Calculated properties

Measurements on Ga2Se3 (F-43m) find a refractive index of 2.7 (Wemple-DiDomenico fit to the index from reflectance below the gap). r²SCAN gives orthorhombic Ga2Se3 (space group Imm2) a refractive index for polarisation parallel to the a-axis of 2.648, an index of refraction for b-polarized light of 2.653 and an index of refraction for c-polarized light of 2.618.
HSE06 with spin–orbit coupling predicts that electrons in Na3Sn2ClF6 (space group R-3c) has a Seebeck coefficient at 300 K and a carrier concentration of 1e+18 cm⁻³ of -588 μV/K, a Seebeck coefficient at 300 K and a carrier concentration of 1e+19 cm⁻³ of -390 μV/K, a Seebeck coefficient at 300 K and a carrier concentration of 1e+20 cm⁻³ of -192 μV/K and a Seebeck coefficient at 300 K and a carrier concentration of 1e+21 cm⁻³ of -42 μV/K.
r²SCAN predicts that Ga<sub>2</sub>Te<sub>5</sub> (space group Cmc2<sub>1</sub>, orthorhombic) has a powder d<sub>eff</sub> of 204 pm/V, a d<sub>max</sub> for E(2ω) ∥ E(ω) of 331 pm/V and a nonlinear optical Miller delta δ<sub>M</sub> of 0.118 pm/V.
r2SCAN+U gives VTa<sub>2</sub>Mg<sub>2</sub>O<sub>8</sub> (space group C2/c, monoclinic) a net spin moment of 0.00 μB per atom.
r²SCAN predicts that In<sub>2</sub>Sr (space group P6<sub>3</sub>/mmc, hexagonal) has a resistivity at 300 K with current parallel to a of 35 micro-ohm cm and a resistivity ρ<sub>c</sub> at T = 300 K of 79 micro-ohm cm.
r²SCAN gives AlMn<sub>4</sub>CuSe<sub>8</sub> (space group F-43m, cubic) (remark: without LO-TO splitting) a highest optical phonon frequency at Γ of 319 cm⁻¹.
r2SCAN+U gives Co<sub>3</sub>C<sub>2</sub>O<sub>10</sub>Se<sub>2</sub> (space group C2/m, monoclinic) (temperature: 600 K) a median velocity of phonons carrying heat along the best-conducting direction of 2.2 km/s and a median τ<sub>ph</sub> (heat carriers, highest-κ direction) of 3.1 ps.
r²SCAN gives Ta<sub>3</sub>NaO<sub>8</sub> (space group Ibam, orthorhombic) a highest infrared-active longitudinal optical mode frequency of 862 cm⁻¹.